Calculated properties

## InAuNiSn (space group P3m1), +0.75% biaxial strain in the (11-20) plane
HSEsol+SOC results
calculated band gap E_g: 0.00 eV

## ZrCoNiSi2 (space group I-4m2), -1% uniaxial strain along [001]
DFT-HSE06 results
calculated band gap E_g: 0.00 eV

## ordered In0.75Ga0.25Te0.25S0.75 (space group Pm), +1% biaxial strain in the (001) plane
revM06 results
calculated band gap E_g: 3.18 eV

## MgHgS2 (space group P3m1), +1.5% uniaxial strain along [1-100]
DFT-HSE06 results
calculated band gap E_g: 1.47 eV

## Mg2SnSe4 (space group I-42m), on the lattice of Mg2GeSe4
DFT-HSE06 results
calculated band gap E_g: 2.73 eV

## ordered Mg1.5Zn0.5CuSi (space group P3m1)
rVV10 results
calculated band gap E_g: 0.00 eV

## alpha-nitrogen (space group Pa-3), at 1 GPa
DD-RSH-CAM results
calculated band gap E_g: 14.62 eV
measured: N2 (Pa-3): optical gap = 8.5 eV (film, 6 K, VUV absorption)

## In6Sb3Te2Se (space group C2/m)
DFT-r2SCAN results
calculated band gap E_g: 0.00 eV

## alpha-V2O5 (space group Pmmn), +4.5% uniaxial strain along [010]
DFT-HSE06 results
remark: doubtful: it relaxed to a cell whose proportions differ from the given one's by over 8%
calculated band gap E_g: 3.76 eV
measured: unstrained V2O5 (orthorhombic Pmmn): optical gap = 2.11 eV (powder, 300 K, UV-vis diffuse reflectance)

## Ti4RuAlC2 (space group P-6m2)
DFT (LDA) results
calculated band gap E_g: 0.00 eV

## Ti2Co3Al (space group R-3m)
DFT-HSE06 results
calculated band gap E_g: 0.00 eV

## ferroelectric lithium niobate, +0.5% biaxial strain in the (0001) plane
DFT (LDA) results
calculated band gap E_g: 3.53 eV
measured: unstrained LiNbO3 (R3c): band gap = 4.0 eV (approximate value)